Simulation summary

1. trigonal RaSr2S3 [P-3m1, no. 164], (11-20) face, film thickness 8.7 Å: HISS (remark: doubtful: it includes the strain energy of another functional's geometry) surface formation energy 0.76 J m⁻²
2. monoclinic FeCo2NiB4 [Pm, no. 6], Ga_B (site 3 of 4), 1 out of 16: OFR2 (remark: doubtful: it includes the strain energy of another functional's geometry) ΔE_sub 2.65 eV
3. tetragonal Zr2Rh2Au [P4/mbm, no. 127]: PBEsol bulk elastic modulus 174 GPa
4. FeB-type LaSi [Pnma]: PET-MAD-S 1.6 (machine-learned potential) atomic volume 25.5 A^3/atom; vs experiment: volume = 25.16 Å³/atom (diffraction)
5. tetragonal Ca5RhPd4 [P4/mmm, no. 123], (110) face, film thickness 9.9 Å: r2SCAN+SOC N(E) within ~0.2 eV of EF 0.373 states/eV per atom
6. monoclinic AlB2P2As [C2, no. 5]: LDA (remark: doubtful: it includes the strain energy of another functional's geometry) E_form -0.20 eV/atom
7. Ti2Ta [P21/m], Hf substituting for Ti (site 1 of 8), 1 in 32: r2SCAN (remark: doubtful: the cells may differ in a second way, such as a distortion that only some of them made, so their differences needn't come from the stated change) ΔE_sub 0.06 eV
8. Ba4IrCuZn2 [P-6m2], (11-20) surface, 11.1 Å film: HSEsol calculated electronic band gap 0.00 eV